{"formula": "Sr5CaAg4Hg2", "sg": "#12", "xc": "r2SCAN+SOC", "DOS within ~0.4 eV of E_F [states/eV per atom]": 0.677}
{"formula": "RuO2", "sg": "P42/mnm", "case": "-2.25% biaxial strain in the (001) plane", "xc": "LDA", "calculated electronic band gap [eV]": 0.00, "experimental value": "unstrained RuO2 (P42/mnm): band gap 0 eV (a metal, no gap)"}
{"formula": "Pt2AgAu5", "sg": "#139", "xc": "EAM (force field)", "bulk modulus B_0 [GPa]": 176}
{"formula": "AuIn", "sg": "P63/mmc", "xc": "vdW-DF2", "remark": "doubtful: it relaxed to a cell whose proportions differ from the given one's by over 8%", "DOS within ~0.2 eV of E_F [states/eV per atom]": 0.446, "average band velocity magnitude at E_F [10⁵ m/s]": 8.088}
{"formula": "PbZnS2", "sg": "#31", "xc": "r²SCAN", "remark": "without LO-TO splitting", "highest optical phonon frequency at Γ [cm-1]": 335}
{"formula": "Ir2Si", "sg": "P-62m", "xc": "mBEEF", "DOS within ~0.2 eV of E_F [states/eV per atom]": 0.859}
{"formula": "CaRhO6I", "sg": "#149", "xc": "r²SCAN", "low-frequency dielectric constant": 9.3}
{"formula": "K3NaN4Cl2", "sg": "#8", "xc": "BEEF-vdW", "DOS within ~0.2 eV of E_F [states/eV per atom]": 0.570}
{"formula": "BaNiCuSi", "sg": "P-6m2", "xc": "HSE06", "DOS within ~0.2 eV of E_F [states/eV per atom]": 0.433}
{"formula": "PtZnSi", "sg": "#129", "xc": "GGA-PBEsol", "calculated electronic band gap [eV]": 0.00}
{"formula": "NbZr3CN3", "sg": "Pmm2", "xc": "HSE06", "calculated electronic band gap [eV]": 0.00}
{"formula": "Mn2CoIn", "sg": "#216", "xc": "PBEsol+SOC", "remark": "not the ground state", "DOS within ~0.2 eV of E_F [states/eV per atom]": 0.600, "maximum atom-resolved spin moment [μB]": 3.446, "magnitude of the largest atomic orbital magnetic moment [μB]": 0.065}